First-principles data

With HSE06, we obtain for Ba6Ti3Te2O18 (Imm2) a theoretical band gap of 4.39 eV.

Calculations on LaNi4Rh (Cmmm) with r2SCAN yield a volume of 14.7 Å³/atom.

Calculations on VNiPt2 (P4/mmm) with r2SCAN yield a density of 15.23 g/cm³, an energy above competing phases of 48 meV/atom, a cohesive energy of 5.62 eV/atom and a states at Fermi level of 0.88 per eV per atom.

Calculations on Hf3Pd4As4 (Pm) with r2SCAN yield a volume of 17.9 Å³/atom.

Calculations on magnesium titanate (MgTiO3) (Ibca) with r2SCAN yield a shear modulus of 89 GPa and a Young's modulus of 229 GPa.

Calculations on MoGaSi (Fdd2) with r2SCAN yield a bulk modulus of 189 GPa.

Calculations on copper iodide (CuI) (P-3m1) with HSE06+D3 yield a volume of 25.3 Å³/atom. Experiment gives CuI (F-43m) a volume of 29.08 Å³/atom (diffraction).

With r2SCAN, we obtain for LaScGe (P4/nmm) a shear modulus of 38 GPa and a Young's modulus of 95 GPa.

With TASK, we obtain for ScTa3N6 (Ia-3) a theoretical excess of the least direct gap over the band gap in TASK of 0.16 eV.

With RPBE, we obtain for the (100) surface plane of TiRu4Ga5 (Cmmm) (slab: large) an adsorption energy of H by RPBE of -0.12 eV, an adsorption energy of CO by RPBE of -0.18 eV and an adsorption energy of H less that of CO by RPBE of 0.07 eV.

With r2SCAN+U, we obtain for Na3Mo4O12 (R-3) a mean surface energy of the equilibrium shape of 0.38 J/m², a share of the equilibrium shape on its main form of face of 76 %, a flatness of the equilibrium shape of 1, an elongation of the equilibrium shape of 2.58, a sphericity of the equilibrium shape of 0.82 and a formation energy of a 5 nm particle of -2.002 eV per atom.

With HSE06, we obtain for AgPaO3 (Pnma) a theoretical least direct gap of 3.82 eV and a theoretical band gap with spin-orbit coupling of 3.52 eV.

With r2SCAN+rVV10, we obtain for α-lead dioxide (Pbcn) a formation energy of -1.03 eV/atom. As measured, it has a formation enthalpy of -0.914 eV/atom (α, 298 K).

With r2SCAN, we obtain for Ca8Al3 (P-1) a volume of 32.1 Å³/atom.

Calculations on potassium stannate (K2SnO3) (Pnma) (start: r²SCAN) with GW (G₀W₀@r2SCAN) yield a theoretical band gap of 4.88 eV.

With r2SCAN, we obtain for Ti12O23 (C2/m) a shear modulus of 65 GPa and a Young's modulus of 175 GPa.